First-principles data

tetragonal Hf5IrGa2 (I4/mmm) by PBEsol -> bulk modulus B0 138 GPa
BaBiO3 (Pm-3m) by HSE06 -> mean atomic volume 16.6 Å^3/atom; vs experiment: BaBiO3 (C2/m): volume = 16.35 Å³/atom (diffraction)
trigonal magnesium orthosilicate (P-3m1), uniaxial strain ε = -1.5% along [1-100] by r2SCAN -> theoretical band gap Eg 5.68 eV; vs experiment: unstrained Mg2SiO4 (forsterite, Pnma): band gap = 8.7 eV (300 K, normal-incidence specular reflectance)
Sc2Pd3Ag (P4mm), -1% biaxial strain in the (001) plane by PBEsol -> density of states within about 0.2 eV of the Fermi energy 0.609 states/eV per atom, E(ε) − E(0) 1.676 meV atom⁻¹, average in-plane stress (σxx + σyy)/2 (tensile > 0) -1.542 GPa